Task: estimate the DFT-PBEsol result for PbTa2O6 (P-31m).
Answer: volume 14 Å^3/atom

Task: estimate the DFT (LDA) result for Na2Te (Fm-3m) (at 3 GPa).
Answer: volume 27 Å^3/atom
In the lab, Na2Te (Fm-3m) at ambient pressure shows a volume of 32.42 Å³/atom (diffraction).

Task: estimate the DFT-PBEsol result for cubic CaF2 (ε_biax = -1% in the (111) plane).
Answer: hole effective mass mh* harmonically averaged over directions 1.885 m_0, strain energy per atom 1.456 meV per atom and average in-plane stress (tensile positive) -1.374 GPa

Q: What does PET-OMAD-S (machine-learned potential) give for rock-salt TiC (ε_biax = +1.6% in the (110) plane)?
A: The strain energy per atom is 7.931 meV per atom and the average in-plane stress (tensile positive) is 7.846 GPa.

Task: estimate the DFT-PBE result for TlI (Fm-3m).
Answer: compression modulus 14 GPa
As measured, TlI (Cmcm) has a bulk modulus of 17.1 GPa.

Task: estimate the WC result for MgZn2Se3 (I-4m2).
Answer: min. optical phonon freq. at Γ (imag. as negative) 53.64 cm⁻¹

Task: estimate the DFT (LDA) result for B1 RbI.
Answer: volume 45 Å^3/atom
Measurements on it find a volume of 49.21 Å³/atom (diffraction).

Q: What does DFT (LDA) give for ScB2 (P6/mmm) (cell parameters taken from YB2)?
A: The compression modulus is 95 GPa.
Measurements on ScB2 (P6/mmm) find a bulk modulus of 196 GPa (powder, high-pressure X-ray diffraction).

Q: What does DFT-PBEsol give for hcp Y (P6_3/mmc) (ε_biax = +1% in the (0001) plane)?
A: The min. optical phonon freq. at Γ (imag. as negative) is 92.24 cm⁻¹, the phonon-limited basal-plane resistivity at 300 K is 67.25 μΩ cm, the c-axis ρe-ph at 300 K is 29.02 μΩ cm, the electron-phonon coupling strength λ is 0.614 and the electron mean free path at 300 K is 2.394 nm.
As measured, unstrained Y (P63/mmc) has a resistivity of 72.5 μΩ cm (in the basal plane, 295 K, handbook value). As measured, unstrained Y (α, P63/mmc) has a resistivity of 35.5 μΩ cm (single crystal, along c, 298 K) and an electron–phonon coupling constant of 0.3.

Task: estimate the DFT-PBEsol result for CuRhO2 (R-3m) (cell parameters taken from CuAlO2).
Answer: calculated E_gap 0.8 eV
Experimentally, unstrained CuRhO2 (3-layer polytype, R-3m) has a band gap of 1.9 eV (powder, absorption edge in diffuse reflectance).

Task: estimate the LAK result for NaPCO (R3m).
Answer: hole effective mass mh* harmonically averaged over directions 1.194 m_0

Q: What does GFN1-xTB (tight binding) give for 3C-SiC (F-43m) (-2% strain applied along the [001] axis)?
A: The calculated minimum vertical band gap is 3.830 eV.
Experimentally, unstrained SiC (3C, F-43m) has a smallest direct gap of 6.0 eV (298 K).

Task: estimate the DFT-PBEsol result for TaGa3 (Pm-3m).
Answer: volume 16 Å^3/atom
Measurements on TaGa3 (I4/mmm) find a volume of 16.05 Å³/atom (diffraction).

Q: What does DFT-PBEsol give for ordered Sc0.5Al0.5N (P-4m2) (ε_biax = -0.75% in the (100) plane)?
A: The c-axis length is 4.614 Å, the density is 3.404 g/cm3, the average nearest-neighbour interatomic distance is 1.959 Å, the minimum first-shell distance around Al is 1.921 Å, the longest Al bond length in the first coordination shell is 1.932 Å and the out-of-plane strain ε⊥ for the (100) orientation is 0.556 %.

Task: estimate the DFT-r2SCAN result for Ga2AlAs3 (I-4m2) (+2.25% strain applied along the [100] axis).
Answer: calculated minimum vertical band gap 1.185 eV

Task: estimate the DFT-r2SCAN result for Ni3Pb (Pm-3m) (remark: doubtful: the average over energy may be far from the value at the Fermi level itself, and can even change the other way).
Answer: mean density of states in a window of roughly ±0.2 eV centred on EF 0.666 states/eV per atom and mean Fermi velocity ⟨vF⟩ 1.419 10⁵ m/s

Task: estimate the DFT-PBEsol result for rock-salt ScN (Fm-3m) (+2.25% biaxial strain in the (001) plane).
Answer: min. optical phonon freq. at Γ (imag. as negative) 226.3 cm⁻¹

Q: What does DFT-PBEsol give for Sr3CaF8 (Pm-3m)?
A: The density is 4.112 g/cm3, the average nearest-neighbour interatomic distance is 2.421 Å, the length of lattice vector a is 5.685 Å, the mean separation ⟨d⟩ between calcium and its 8 closest neighbors is 2.401 Å and the mean separation ⟨d⟩ between strontium and its 8 closest neighbors is 2.482 Å.

Q: What does optB86b-vdW give for CaZn2Sb2 (P-3m1) (ε_biax = -1.5% in the (0001) plane)?
A: The volume is 25 Å^3/atom.
As measured, unstrained CaZn2Sb2 (P-3m1) has a volume of 25.50 Å³/atom (diffraction).

Q: What does DFT-PBEsol give for hexagonal HfB2 (-1.6% strain applied along the [0001] axis)?
A: The phonon-limited basal-plane resistivity at 300 K is 4.308 μΩ cm, the c-axis ρe-ph at 300 K is 5.412 μΩ cm, the electron-phonon coupling strength λ is 0.121 and the electron mean free path at 300 K is 50.56 nm.
Measurements on unstrained HfB2 (P6/mmm) find a resistivity of 10 μΩ cm.

Q: What does DFT-PBEsol give for rhombohedral GaF3?
A: The electron effective mass m* is 0.50 m_0.

Task: estimate the PET-MAD-S 1.6 (machine-learned potential) result for CdPbS2 (P-4m2).
Answer: volume 30 Å^3/atom

Task: estimate the DFT-PBEsol result for Pb4Te3S (Pm-3m) (remark: doubtful: the cell and its end members may not have kept one structure).
Answer: ΔH_mix relative to PbTe (Fm-3m) and PbS (Fm-3m) 58.42 meV per atom

Task: estimate the PET-MAD-S 1.6 (machine-learned potential) result for w-BN.
Answer: elastic constant C44 316.3 GPa, νH 0.116, empirical Vickers hardness estimate 56.77 GPa, polycrystalline longitudinal sound velocity 15.73 km s⁻¹, polycrystalline shear wave velocity 10.37 km s⁻¹ and ΘD (elastic) 1871 K
In experiments on it, the Knoop hardness is 3400 kgf/mm², or 33.34 GPa (wurtzite), the longitudinal speed of sound is 16000 m/s, or 16 km/s (wurtzite, orientational average, inelastic X-ray scattering), the transverse speed of sound is 11450 m/s (wurtzite, orientational average, inelastic X-ray scattering) and the Debye temperature is 1460 K (w-BN (wurtzite)). In experiments on BN (F-43m), the Poisson's ratio is 0.12 (single crystal, dense-aggregate value from single-crystal elastic constants).

Q: What does vdW-DF-cx give for zinc-blende GaAs (F-43m) (+2.4% strain applied along the [110] axis)?
A: The strain energy per atom is 4.218 meV per atom and the uniaxial stress (tension positive) is 2.430 GPa.

Task: estimate the DFT-PBEsol result for LaRu2Si2 (I4/mmm).
Answer: formation enthalpy -0.9 eV atom⁻¹

Task: estimate the HSE06@PBE result for antifluorite Rb2S (Fm-3m) (+2.25% strain applied along the [001] axis).
Answer: calculated minimum vertical band gap 3.242 eV

Task: estimate the DFT-PBEsol result for CaCd2P2 (P-3m1).
Answer: length of lattice vector a 4.252 Å, c-axis length 6.930 Å, density 5.002 g/cm3, average nearest-neighbour interatomic distance 2.672 Å, minimum first-shell distance around P 2.600 Å and longest P bond length in the first coordination shell 2.959 Å
In experiments on CaCd2P2 (P-3m1), a = 4.277, c = 7.031 Å (diffraction) and the density is 4.87 g/cm³ (CaAl2Si2 type, X-ray density, X-ray diffraction).

Q: What does DFT-PBEsol give for CaGe (Cmcm)?
A: The intrinsic resistivity at 300 K is 33 μΩ cm.

Q: What does PBEsol+D3(BJ) give for zinc-blende CdTe (F-43m)?
A: The calculated E_gap is 0.7 eV.
In experiments on it, the band gap is 1.45 eV (298 K).

Q: What does rev-vdW-DF2 give for TiSb2 (I4/mcm)?
A: The volume is 22 Å^3/atom.
When it is measured, the volume is 21.51 Å³/atom (293 K, diffraction).

Task: estimate the DFT-PBEsol result for CuAu-ordered Ga0.5Al0.5As (+0.8% strain applied along the [001] axis).
Answer: polycrystalline longitudinal sound velocity 5.275 km s⁻¹, polycrystalline shear wave velocity 3.030 km s⁻¹ and ΘD (elastic) 353.1 K